First-principles data

formula  symmetry  system  experiment  method  remark  result
YLF (YLiF₄)  -  (001) surface, d_slab = 10.7 Å  -  MGGAC  -  ionization potential 9.46 eV
AgAs₂  P2₁/c, monoclinic  (001) surface, d_slab = 11.6 Å  -  PBEsol  -  theoretical band gap 0.00 eV
Al₄GaAs₂Sb₃  I4̄m2, tetragonal  (100) surface, d_slab = 4.2 Å  -  HISS  -  theoretical band gap 1.99 eV
GeSeTe  I2₁2₁2₁, orthorhombic  -  -  HLE16  -  theoretical band gap 0.88 eV
PdTa  P4/nmm, tetragonal  -  -  PBEsol  -  density of states within about 0.4 eV of the Fermi level 0.610 states/eV per atom
TiMnFePt  F-43m  -  -  PBEsol  -  net moment 1.23 μB per atom
Al5AsSb4  I-4  neutral Al vacancy (next to 4 Sb), 40-atom cell, from the pure elements  -  PBEsol  doubtful  defect formation energy 2.55 eV
ReI₃  P2₁/m, monoclinic  W at the Re position (W_Re) (7-fold site), 1 in every 6 substituted  -  rVV10  -  net spin moment of the cell 1 μB; largest spin moment on one atom 0.162 μB
HgCdC₄N₄S₄  P1, triclinic  neutral C interstitial (Cᵢ), relative to the pure elements, supercell of 28 atoms  -  PBEsol  doubtful: it relaxed to a cell whose proportions differ from the given one's by over 8%  defect formation energy 2.50 eV
Pb₂SrO₂Cl₂  C2/m, monoclinic  two-dimensional structure, 3-layer-thick film  -  TASK  -  electron affinity 2.12 eV
K2Ca2SbBi  P4mm  Ge substituting for Bi, 1 in 4  -  optB88-vdW  -  theoretical widest gap near the Fermi level 0.864 eV; theoretical gap between filled and empty levels 0.000 eV
Cu3Au-type Pt₃Mn  -  -  ordered moment 3.6 μB (for Mn, 77 K, neutron diffraction with magnetization)  HSE12s  -  density of states within about 0.4 eV of the Fermi level 0.471 states/eV per atom; spin polarisation near the Fermi level 7.69 %; largest spin moment on one atom 4.429 μB
HfZrN2  Pmmn  -  -  MACE-MPA-0 (machine-learned potential)  without LO-TO splitting  top optical phonon 609 cm⁻¹
PtPdCaGe₂  I4̄m2, tetragonal  (100) surface, d_slab = 6.4 Å  -  optB88-vdW  -  work function 4.10 eV
Ti₂TaSr₃O₉  P3̄m1, trigonal  neutral Ta-on-Sr antisite defect (Ta_Sr) (site 1 of 2), relative to the pure elements, supercell of 45 atoms  -  PBEsol  -  defect formation energy 6.42 eV
YCuSi  P63/mmc  -  -  AM05  -  density of states within about 0.4 eV of the Fermi level 0.484 states/eV per atom
VTiO₄  C222₁, orthorhombic  (110) surface, d_slab = 13.8 Å  -  r2SCAN+D3(BJ)  -  net moment 0.17 μB per atom
Sc3Ru2Ga  P4/mmm  (101) surface, 12.2 Å film  -  PET-MAD-S 1.6 (machine-learned potential)  -  surface energy 2.20 J/m²
Au₈Ir  I4/mmm, tetragonal  (110) surface, d_slab = 6.1 Å  -  LDA  -  density of states within about 0.2 eV of the Fermi level 0.666 states/eV per atom
Mn2Ni5Ge  Pbam  -  -  MVS  -  density of states within about 0.4 eV of the Fermi level 0.437 states/eV per atom; spin polarisation near the Fermi level -16.15 %; largest spin moment on one atom 3.639 μB
AgRh₂Sr₆  P3̄1m, trigonal  (112̄0) surface, d_slab = 11.0 Å  -  PBEsol  -  density of states within about 0.2 eV of the Fermi level 0.746 states/eV per atom
AlInSc₄N₆  P2/m, monoclinic  Cd at the Al position (Cd_Al), 1 in every 4 substituted  -  r2SCAN+rVV10+SOC  doubtful: it includes the strain energy of another functional's geometry  substitution energy 4.35 eV
Ru₂EuP₂  I4/mmm, tetragonal  Cu at the Ru position (Cu_Ru), 1 in every 10 substituted  -  HSE06  doubtful: it includes the strain energy of another functional's geometry  substitution energy 2.39 eV
Co3AuSn2  P-3m1  (10-10) surface, 7.5 Å film  -  LDA  -  net moment 0.71 μB per atom
Pt₂GeSn  Pmmn, orthorhombic  -  -  PBEsol  -  volume 18.4 Å³ per atom
Pd7Ag6  R-3m  (10-11) surface, 8.8 Å film  -  PBEsol  -  density of states within about 0.2 eV of the Fermi level 0.705 states/eV per atom
In4Al4P5Sb3  Pm  Si substituting for P (site 4 of 5), 1 in 10  -  PBEsol  doubtful  substitution energy 1.27 eV
Al2SbBi  I-42d  -  -  r2SCAN+rVV10  -  energy of formation -0.10 eV per atom
CrZrBa₂O₆  I4/mmm, tetragonal  -  -  r2SCAN-L  -  density of states within about 0.4 eV of the Fermi level 0.327 states/eV per atom; spin polarisation near the Fermi level 99.78 %; largest spin moment on one atom 1.978 μB
Ru2IrO6  -  (0001) film, about 8 Å thick ({111} on the underlying cubic axes), with S for the outermost O  -  LDA  -  work function 5.01 eV
V3Mo2Rh  P4/mmm  -  -  r²SCAN  -  volume 14.1 Å³ per atom
Pt₂SnS₄Se₂  P3m1, trigonal  Ge at the Sn position (Ge_Sn), 1 in every 4 substituted  -  HSE06+D3(BJ)  doubtful: it includes the strain energy of another functional's geometry  substitution energy 0.70 eV